RuNi, (100) film, about 8 Å thick ({111} on the underlying cubic axes), with Rh for the outermost Ni / GGA-PBE / density of states within about 0.2 eV of the Fermi level 1.501 states/eV per atom
SmScIr4 (F-43m) / GGA-PBEsol / lattice constant a 7.439 Å
(100)-oriented YCo2Ge2 surface (I4/mmm), 5.9 Å thick / GGA-PBEsol / density of states within about 0.2 eV of the Fermi level 0.889 states/eV per atom
(001)-oriented ZnPt surface (P213), 9.7 Å thick / PET-OMat-S (machine-learned potential) / surface energy 1.14 J/m2
InAs (indium arsenide) (Pa-3), (001) slab, 3.8 Å thick / GGA-PBEsol / electron affinity 3.66 eV; vs experiment: InAs (F-43m): electron affinity = 4.9 eV
MoSeTe (P63mc) / WC / calculated smallest direct gap 1.298 eV
Ir3Ni2PtCu3 (P31m) / WC / density of states within about 0.4 eV of the Fermi level 1.168 states/eV per atom / spin polarisation near the Fermi level -13.62 % / largest spin moment on one atom 0.578 μB
GeCr2SiTe6 (R3), Sn_{Cr} (site 1 of 2), 1 out of 6 / rev-vdW-DF2 / net spin moment of the cell 14.09 μB / largest spin moment on one atom 3.034 μB
Pd (palladium) (Fm-3m), (001) slab, 13.7 Å thick / r²SCAN / calculated band gap 0.00 eV; vs experiment: bulk Pd (Fm-3m): band gap = 0 eV (a metal, no gap)
TaMoSe4, 2D sheet / LDA / work function 5.67 eV
In3P2As (P3m1), Sb_{P} (site 2 of 2), 1 out of 8 / GGA-PBEsol / lattice constant a 4.243 Å / lattice constant c 10.38 Å / mean distance from the doped site to its 4 nearest neighbours 2.749 Å / change in volume per atom 2.785 %
W2S3Se (Pmn21), sheet, 2 layers / PBE+D3(BJ) (remark: doubtful) / electron affinity 4.33 eV
Ge2SiN4 (Pm), V_{Ge}^{0} (site 4 of 4), calculated in a cell of 28 atoms / GGA-PBEsol (remark: doubtful) / net spin moment of the cell 4 μB
(010)-oriented ZrPtSi surface (Pnma), 3.9 Å thick / GGA-PBE / surface energy 2.11 J/m2
Sc5InN6 (C2/m) / GGA-PBEsol / volume 11.4 Å³/atom
(10-10)-oriented ScAlN2 surface (R-3m), 3.5 Å thick / HSE / electron affinity 2.32 eV